First-principles data

* rock-salt VC (Fm-3m): r2SCAN meta-GGA N(EF) 0.497 states/eV per atom, ⟨vF⟩ 5.249 10⁵ m/s
* CuPt-ordered InGaP2 (R3m), +0.5% uniaxial deformation along [0001]: PET-OMat-S (machine-learned potential) (remark: without LO-TO splitting) top zone-centre optical mode 335 1/cm; vs measured: unstrained InGaP2 (alloy, F-43m): highest zone-centre phonon = 372 cm⁻¹ (infrared transmission)
* TiVO4 (Cm), biaxial ε∥ = +2.4%, (010) plane: DFT (PBE) maximum local spin moment 0.736 μB, strain energy Es 11.84 meV/atom, average in-plane stress (tensile positive) 6.341 GPa
* PbNi3Ti4O12 (Im-3): r2SCAN meta-GGA maximum local spin moment 1.660 μB
* Cu3Ag3Sn2 (Pmm2): PW91 near-Fermi-level density of states (DOS, window half-width ≈ 0.2 eV) 0.267 states/eV per atom
* Al2InGaO6 (R3), +0.8% uniaxial deformation along [11-20]: PET-OMAD-S+D3(BJ) (machine-learned potential) strain energy Es 0.578 meV/atom, stress along the uniaxial loading direction (positive for tension) 2.446 GPa
* Lu2TaNbO8 (P2), -0.75% uniaxial deformation along [100]: DFT (PBE) lattice constant a 5.061 Å, lattice parameter b 5.509 Å, lattice constant c 5.288 Å, theoretical density 8.511 g/cm^3, average nearest-neighbor distance ⟨dNN⟩ 1.976 Å, shortest Lu nearest-neighbour distance 2.259 Å
* Mg3Cd3S4Se2 (Cm), under +1.12% shear between [010] and [001]: DFT (PBEsol) (remark: doubtful) electron effective mass 0.26 mₑ
* 2H-SiGe: GFN1-xTB (tight binding) bulk modulus B0 76 GPa
* W2Se3Te (P3m1), +2.4% strain along the [1-100] axis, no transverse cell relaxation: rev-vdW-DF2 average nearest-neighbor distance ⟨dNN⟩ 2.585 Å, shortest W nearest-neighbour distance 2.553 Å, distance from tungsten to the furthest atom in its first coordination sphere 2.734 Å
* WC-type NbN (P-6m2), +3% strain along the [1-100] axis, no transverse cell relaxation: PBE+SOC near-Fermi-level density of states (DOS, window half-width ≈ 0.2 eV) 0.117 states/eV per atom
* Ag3Cu2NiSn2 (Amm2): DFT (PBEsol) distance from copper to the furthest atom in its first coordination sphere 3.101 Å